Simulation summary

When Ga2Te3 (Cc) is calculated with HSE06+D3, the theoretical band gap is 1.30 eV. Experimentally, Ga2Te3 (F-43m) has a band gap of 1.1 eV (298 K). When Ba3Sc4O9 (R-3m) is calculated with HSE, the theoretical band gap is 4.98 eV. We ran HSE on Cu2SiSe3 (Cc) and found that its theoretical band gap is 1.40 eV. We ran HSE06+D3 on GaS (R-3m) and found that its theoretical band gap is 2.24 eV. Measurements on GaS (3-layer polytype, R-3m) find a band gap of 2.55 eV (film, room-temperature photoluminescence). When Ge2SiSe6 (C2/c) is calculated with HSE, the theoretical band gap is 1.99 eV. When AuGaSe2 (Cc) is calculated with rev-vdW-DF2, the theoretical band gap is 0.85 eV. We ran r²SCAN+rVV10 on Na2MgTe2 (Ibam) and found that its theoretical band gap is 2.77 eV. We ran HSE06+D3 on LaOI (P4/nmm) and found that its theoretical band gap is 4.41 eV. As measured, it has a band gap of 4.82 eV (powder, diffuse reflectance).